Calculated properties

Li2AcInSe4 (P3121) was studied in r2SCAN, where its formation energy equals -1.47 eV atom⁻¹. BaSrTi$_{2}$O$_{6}$ (P4/mmm, tetragonal) was studied in HSE06, where its calculated direct gap E$_{g}$^dir equals 3.50 eV and its calculated E$_{g}$^SOC equals 3.26 eV. When Ba0.5Sr0.5TiO3 (alloy, Pm-3m) is measured, the optical gap is 3.96 eV (film). When BaSrTi2O6 (alloy, Pm-3m) is measured, the smallest direct gap is 3.96 eV (film, optical transmittance). Within r2SCAN, the Ag$_{2}$HgGeS$_{4}$ (032) surface (Pc, monoclinic) (remark: perhaps lowered by a distortion) is found to have a surface formation energy of 0.27 J m-2. FeHf2N4 (Cmcm) was studied in r2SCAN, where its mass density equals 9.81 g/cm3, its E$_{hull}$ (compound itself excluded from the hull) equals 130 meV/atom and its atomization energy per atom equals 6.38 eV atom⁻¹. Within r2SCAN, ScHfRe$_{3}$Al (P6$_{3}$mc, hexagonal) is found to have a calculated E$_{g}$ of 0.00 eV. the Hf$_{3}$GeB$_{4}$ (10-12) surface (P-6m2, hexagonal) was studied in r2SCAN, where its surface formation energy equals 2.59 J m-2. Within r2SCAN, ScMgIr2 (Fm-3m) is found to have a calculated E$_{g}$ of 0.00 eV. Within r2SCAN, RaSi$_{2}$S$_{5}$ (Fd-3m, cubic) is found to have a magnetic moment of 0.00 μB/atom. Within HSE06, CsY$_{2}$AsTe$_{2}$ (P-3m1, trigonal) is found to have a calculated direct gap E$_{g}$^dir of 2.01 eV and a calculated E$_{g}$^SOC of 0.58 eV. NaBa$_{5}$As$_{2}$O (I4/mcm, tetragonal) was studied in r2SCAN+rVV10, where its calculated E$_{g}$ equals 0.00 eV. Ta$_{2}$CP (P6$_{3}$/mmc, hexagonal) was studied in r2SCAN, where its B$_{0}$ equals 252 GPa. Within r2SCAN, Pt$_{3}$In$_{5}$ (I4/m, tetragonal) is found to have a mass density of 11.59 g/cm3, an E$_{hull}$ (compound itself excluded from the hull) of 41 meV/atom, an atomization energy per atom of 4.20 eV atom⁻¹ and a N(E$_{F}$) of 0.35 per eV per atom.